Computed values

Li2Ag3F6 [C2/m]
functional: SevenNet-0 (machine-learned potential)
volume: 13.0 Å³ per atom

ordered Cd0.75Zn0.25S0.75Se0.25 [R3m], +2.4% equibiaxial strain in (10-10)
functional: PET-OMat-S+D3(BJ) (machine-learned potential)
volume: 25.0 Å³ per atom

Fe4Co3Pt [Im-3m]
functional: PBEsol
volume: 11.8 Å³ per atom

inverse perovskite Ba3PbO, -1.6% equibiaxial strain in (001)
functional: PBE+D3(BJ)
volume: 31.9 Å³ per atom
expt.: unstrained Ba3PbO (Pm-3m): volume = 32.54 Å³/atom (diffraction)

ordered Ni2Ge0.5Si0.5 [Pmmn], -1.6% strain applied along the [010] axis
functional: PBE
volume: 11.4 Å³ per atom

ordered Ge0.5Si0.5O2 [I-4m2]
functional: PET-MAD-S 1.6+D3(BJ) (machine-learned potential)
volume: 9.4 Å³ per atom

InGaAlP3 [Cm], +1% strain applied along the [010] axis
functional: PET-MAD-S 1.6 (machine-learned potential)
volume: 22.1 Å³ per atom

Li8GeO6 [P63cm]
functional: MACE-MPA-0+D3(BJ) (machine-learned potential)
volume: 9.3 Å³ per atom
expt.: volume = 9.37 Å³/atom (diffraction)

Ru4CSi3 [R3]
functional: PET-OMAD-S (machine-learned potential)
volume: 12.3 Å³ per atom

Ag3Cu3Sn2 [Pmm2], -1.5% equibiaxial strain in (001)
functional: PBEsol
volume: 16.0 Å³ per atom

wurtzite BeSe, -1.5% equibiaxial strain in (0001)
functional: r2SCAN
volume: 16.9 Å³ per atom

LiCrO2 [C2/m]
functional: SevenNet-l3i5 (machine-learned potential)
remark: doubtful
volume: 9.2 Å³ per atom
expt.: LiCrO2 (R-3m): volume = 8.76 Å³/atom (diffraction)

ZrVTa2Ti2C6 [P3m1], -3% biaxial strain in the (0001) plane
functional: PBEsol
volume: 10.1 Å³ per atom

Sc2Ge2Te5 [P-3m1], +0.75% equibiaxial strain in (0001)
functional: LDA
volume: 27.4 Å³ per atom

NiAs-type TiAs [P63/mmc]
functional: MACE-MPA-0 (machine-learned potential)
volume: 18.1 Å³ per atom

Cu3In [Pm-3m]
functional: r2SCAN
volume: 13.8 Å³ per atom

InGaNAs [Pmm2]
functional: PBE
volume: 19.4 Å³ per atom

ordered CdS0.8Se0.2 [Imm2], +1.2% strain applied along the [001] axis
functional: Stillinger-Weber (force field)
volume: 25.5 Å³ per atom

tetragonal PbTiO3
functional: rev-vdW-DF2
volume: 13.2 Å³ per atom
expt.: volume = 12.66 Å³/atom (90 K, diffraction)

Sc2LuAlO6 [P-6m2], 6 GPa
functional: PBEsol
volume: 11.5 Å³ per atom

CsKPdBr4 [Pmmm]
functional: PBE
volume: 40.4 Å³ per atom

ordered Si1.5Sn0.25Ge0.25C [P1], -0.5% equibiaxial strain in (001)
functional: r2SCAN
volume: 13.6 Å³ per atom

HfSiO4 [P-4m2]
functional: SevenNet-l3i5 (machine-learned potential)
volume: 10.3 Å³ per atom
expt.: HfSiO4 (I41/amd): volume = 10.73 Å³/atom (diffraction)

NbSSe [R3m]
functional: LDA
volume: 19.2 Å³ per atom